Simulation summary

rhombohedral NaAu₂AlF₆ (space group R3̄), constrained to the NaAg₂AlF₆ lattice by PBEsol (remark: without LO-TO splitting) => top optical phonon 549 cm-1
FeB-type TiSi (space group Pnma), +2.25% shear strain between [100] and [010] by PBEsol => density of states within about 0.2 eV of the Fermi level 0.299 states/eV per atom, energy relative to the unstrained cell 3.676 meV/atom, shear stress 3.598 GPa
trigonal In₂GaAs₂Sb (space group P3m1), uniaxially strained by +1.6% along [0001], zero transverse strain by LDA => density of states within about 0.2 eV of the Fermi level 0.073 states/eV per atom
ilmenite-type zinc metatitanate, +2.4% biaxial strain parallel to (0001) by r²SCAN+D3(BJ)-ATM (remark: without LO-TO splitting) => top optical phonon 679 cm-1
tetragonal NbCrC₂ (space group P4/mmm) by PBEsol => net moment 0.41 μB/atom
rhombohedral Pb₄SnSe₃Te₂ (space group R3m) by r²SCAN (remark: without LO-TO splitting) => top optical phonon 145 cm-1
Ag2MnSnSe4 (space group I-42m), on the lattice of Ag2CdSnSe4 by PBEsol => lowest optical phonon at the zone centre (negative if imaginary) 36.95 cm⁻¹
geikielite (magnesium metatitanate), +2% biaxial strain parallel to (112̄0) by r²SCAN => volume 10.5 Å³/atom; vs expt.: unstrained MgTiO3 (R-3): volume = 10.26 Å³/atom (diffraction)